DFT results

Sc4Au3Al [R-3m, no. 166], at 3 GPa; HSE06; computed band gap 0.00 eV
La3GdY4Bi4 [C2/m, no. 12]; GGA-PBEsol; bulk modulus 58 GPa
LiCuZnSnS2Se2 [P1, no. 1]; HSE06; computed band gap 1.63 eV
AgGaCl3Br [P1], +2% uniaxial strain along [100]; HSE06; computed band gap 4.65 eV
Ti2NbMg [P4/mmm, no. 123]; WC; formation energy 0.08 eV/atom
wurtzite MgTe, -0.75% biaxial strain in the (0001) plane; HSE12s; computed smallest direct gap 3.358 eV; energy relative to the unstrained cell 0.812 meV/atom; mean in-plane stress, positive in tension -0.518 GPa [observed: unstrained MgTe (β, wurtzite, P63mc): band gap = 3.49 eV (direct)]
Rb4SeTe [R-3m]; GW (G0W0 from r2SCAN); computed smallest direct gap 3.441 eV
Pt9Al2In [P-3m1, no. 164]; PET-OMat-S (machine-learned potential); shear modulus (Hill average) 65.60 GPa; Young's modulus (Hill average) 177.6 GPa; elastic constant C11 301.2 GPa; elastic constant C12 155.8 GPa; elastic constant C13 145.6 GPa; elastic constant C33 320.3 GPa
AgYScAl [F-43m]; HSE06; density of states within about 0.2 eV of the Fermi level 0.486 states/eV per atom; mean Fermi velocity 4.305 10⁵ m/s; shear modulus (Hill average) 37.91 GPa; Young's modulus (Hill average) 97.17 GPa; elastic constant C11 105.5 GPa; elastic constant C12 58.43 GPa
KSrHgBi [F-43m]; GGA-PBEsol (remark: doubtful); mean electronic relative permittivity 22.66; long-wavelength refractive index (mean over directions) 4.760
CaZn2Al2 [P4/nmm, no. 129]; BEEF-vdW; computed band gap 0.00 eV
ordered Cd0.8Hg0.2Se0.2Te0.8 [R3m, no. 160]; r²SCAN; density 6.060 g/cm³; mean distance to the nearest neighbour 2.783 Å; lattice constant a 4.583 Å; lattice constant c 56.03 Å; mean distance from the Hg site to its 4 nearest neighbours 2.830 Å
Al4NP3 [P3m1, no. 156]; GGA-PBEsol; hole mass (harmonic mean over directions) 0.420 m_e; shear modulus (Hill average) 43.36 GPa; Young's modulus (Hill average) 113.3 GPa; elastic constant C11 150.6 GPa; elastic constant C12 70.84 GPa
Zr2MnB4 [Immm]; GGA-PBEsol; energy of mixing from Zr3B4 and Mn3B4 in the Immm structure 232.7 meV/atom; Poisson's ratio (Hill average) 0.243; longitudinal speed of sound in a polycrystal 7.468 km/s; transverse speed of sound in a polycrystal 4.353 km/s; elastic Debye temperature 652.2 K
ZrNi2Al [P6_3/mmc, no. 194]; SCAN; formation energy -0.73 eV/atom
SnO [P2_13, no. 198]; vdW-DF-cx; volume 17.9 Å³/atom [observed: SnO (P4/nmm): volume = 17.48 Å³/atom (diffraction)]
BaIrZnIn [R3m]; r²SCAN; resistivity times mean free path, ρλ (in the basal plane) 16.18 10⁻¹⁶ Ω m²; resistivity times mean free path, ρλ (along c) 29.70 10⁻¹⁶ Ω m²
3R β-CuCNS [R3m, no. 160]; RPA@r2SCAN; formation energy 0.13 eV/atom
NaLiH2Se2 [P1]; GGA-PBEsol; mean electronic relative permittivity 3.410; long-wavelength refractive index (mean over directions) 1.847
Sc3Sb2Se [P-3m1]; GGA-PBEsol; volume 22.8 Å³/atom
ordered GaSe0.5S0.5 [R3m, no. 160], +1% uniaxial strain along [1-100]; HSE06+D3(BJ); lowest optical phonon at the zone centre (negative if imaginary) 24.42 cm⁻¹
LiAgPbSnS2Se2 [P1, no. 1]; GGA-PBEsol; volume 24.2 Å³/atom
Cs2Na3LiAsP [Pm]; LDA; formation energy -0.41 eV/atom
Mo2TiSi3 [Amm2, no. 38]; r²SCAN; density of states within about 0.2 eV of the Fermi level 0.138 states/eV per atom
Pb6ZnSTe6 [R3m, no. 160]; r²SCAN (remark: doubtful: the cells may differ in a second way, such as a distortion that only some of them made, so their differences needn't come from the stated change); volume 32.4 Å³/atom
TaMo2AlB8 [P6/mmm, no. 191]; PET-OMAD-S (machine-learned potential); volume 8.7 Å³/atom
CsPtH2 [Cmcm], on the lattice of FrPtH2; r²SCAN; lowest optical phonon at the zone centre (negative if imaginary) 15.41 cm⁻¹
ordered Mg0.25Cd0.25Zn0.5Te0.5S0.5 [Cm, no. 8]; HSE06 (remark: doubtful: it includes the strain energy of another functional's geometry); energy of mixing from MgCdZn2S4 and MgCdZn2Te4 in the Cm structure 56.17 meV/atom
Ca2SnTe3 [Immm, no. 71], -1% uniaxial strain along [010]; r²SCAN; longest distance from Sn to its first shell of neighbours 3.212 Å; mean transverse strain 0.109 %
TiWS2Te2 [P3m1, no. 156]; r2SCAN+rVV10; formation energy -0.76 eV/atom
Y6WO12 [R-3, no. 148], -1.5% biaxial strain in the (11-20) plane; HISS+SOC; computed smallest direct gap 5.156 eV
BaTa2F6 [P-31m, no. 162]; GGA-PBEsol; volume 14.7 Å³/atom